Simulation summary

Formula & Space group & System & Functional & Remark & Result & measured \\
\hline
LaIr3Ni2 & P6/mmm & - & N12 & - & E_form -0.41 eV per atom & - \\
CoSn4 & P4/nbm & +0.5% biaxial strain in the (001) plane & DFT (r2SCAN) & doubtful & density of states within about 0.2 eV of the Fermi energy 0.480 states/eV per atom; E_strain 0.663 meV/atom; mean in-plane stress (negative in compression) 0.911 GPa & - \\
Sc4PdPt2Ga & R-3m & +0.75% strain applied along the [0001] axis & DFT-PBEsol & - & V/N 17.6 Å3/atom & - \\
Ru13Ir3 & P4/mmm & on the lattice of Fe13Ir3 & DFT (r2SCAN) & - & mean nearest-neighbour distance 2.515 Å; average distance from the Ru site to the atoms in its nearest-neighbour shell 2.652 Å & - \\
LaPdCuZn & R3m & -1% biaxial strain in the (0001) plane & PET-OMat-S (machine-learned potential) & - & V/N 20.2 Å3/atom & - \\
Re5Al & Cmmm & - & DFT-PBEsol & - & bulk modulus 320 GPa & - \\
Si6H16O4P2 & P-1 & - & HSE06+D3(BJ) & doubtful & CBM effective mass 0.69 m₀ & - \\
TaMo3S8 & Imm2 & - & rVV10 & - & E_form -1.01 eV per atom & - \\
WNbV2C3 & R3m & - & DFT (r2SCAN) & - & V/N 10.8 Å3/atom & - \\
ScZrNO2 & I2_12_12_1 & at 8 GPa & hybrid DFT (HSE06) & - & a-axis length 5.331 Å; cell length b 5.629 Å; unit-cell edge length c 7.975 Å; density 5.056 g cm⁻³; mean nearest-neighbour distance 2.048 Å; avg. NN distance at the Sc site (5 neighbors) 2.141 Å & - \\
Sn3Pb3S2Te4 & Pm & +1% uniaxial strain along [100], other dimensions held & DFT (LDA) & doubtful: the gap is so narrow that the bands may be crossed or inverted & computed min. direct gap 0.090 eV & - \\
Rb2MgCdF6 & Fm-3m & -1% biaxial strain in the (001) plane & hybrid DFT (HSE06) & doubtful: two programs disagree under PBEsol & harmonic mean of the directional hole effective masses 6.533 m₀ & - \\
Hg3Bi3Te5Se & Cm & - & DFT (r2SCAN) & doubtful: the cells may differ in a second way, such as a distortion that only some of them made, so their differences needn't come from the stated change & V/N 31.8 Å3/atom & - \\
LiC2Se2 & C2/m & - & DFT-PBEsol & - & lowest optical phonon frequency at Γ (imaginary shown as negative) 27.10 cm-1 & - \\
V2Pd3 & I4/mmm & -3% strain applied along the [110] axis & OFR2 & - & density of states within about 0.2 eV of the Fermi energy 0.998 states/eV per atom & - \\
CuCo3 & P-6m2 & - & MACE-MPA-0 (machine-learned potential) & - & bulk modulus 175 GPa & - \\
BaSnAs & P2_1/m & - & DFT-PBEsol & doubtful: it relaxed to a cell whose proportions differ from the given one's by over 8% & density of states within about 0.2 eV of the Fermi energy 0.552 states/eV per atom & - \\
Gd2Co2B3C & P1 & at 3 GPa & DFT (r2SCAN) & - & V/N 13.0 Å3/atom & - \\
B2 MgLa & Pm-3m & - & HSE12+SOC & - & V/N 31.9 Å3/atom & volume 31.17 Å³/atom (diffraction) \\
Rb2Al2PbSn & P4mm & +2.25% shear strain between [110] and [001] & vdW-DF-C09 & doubtful & density of states within about 0.2 eV of the Fermi energy 0.184 states/eV per atom & - \\
SrSn2Te3 & Immm & - & EV93 & - & harmonic mean of the directional hole effective masses 0.123 m₀ & - \\
MgPbZn2Se4 & I-42m & - & hybrid DFT (HSE06) & - & V/N 27.6 Å3/atom & - \\
AgCdAlTe3 & Cm & biaxially strained by -0.8% in the (001) plane & PET-MAD-S 1.6 (machine-learned potential) & - & E_strain 0.652 meV/atom; mean in-plane stress (negative in compression) -0.415 GPa & - \\
Rb2Sn2PBi & P3m1 & - & DFT (r2SCAN) & - & E_form -0.34 eV per atom & - \\
Ge4SeTe3 & Pm & - & r²SCAN+rVV10 & - & computed min. direct gap 0.497 eV & - \\
Ge3SeTe2 & P3m1 & - & r²SCAN+rVV10 & - & elastic stiffness coefficient c13 22.33 GPa; elastic stiffness coefficient c33 38.25 GPa; elastic stiffness coefficient c44 33.16 GPa; ν_VRH 0.213; polycrystalline longitudinal sound velocity 3.526 km s⁻¹; S-wave velocity of the polycrystalline material 2.130 km s⁻¹ & - \\
NbVO5 & Cc & +3% uniaxial strain along [010], other dimensions held & DFT-PBEsol & doubtful & CBM effective mass 1.67 m₀ & - \\
FeSeSN3Cl2 & P-1 & - & r²SCAN+rVV10 & - & total magnetic moment per atom 0.38 Bohr magnetons per atom & - \\
SeO2 & Fm-3m & - & rev-vdW-DF2 & - & elastic-constant Debye temperature TD 477.9 K & - \\
Ca5PdAg4 & P4/mmm & +1% uniaxial strain along [100], other dimensions held & DFT (r2SCAN) & - & mean nearest-neighbour distance 3.158 Å; min. Pd–1NN distance 3.086 Å; distance from palladium to the furthest atom in its first coordination sphere 3.086 Å & - \\
Hg4AgAl3 & P4/mmm & - & PET-MAD-S 1.6 (machine-learned potential) & - & E_form 0.22 eV per atom & - \\
GeSiC & Ima2 & - & DFT-PBEsol & - & density of states within about 0.2 eV of the Fermi energy 0.402 states/eV per atom & - \\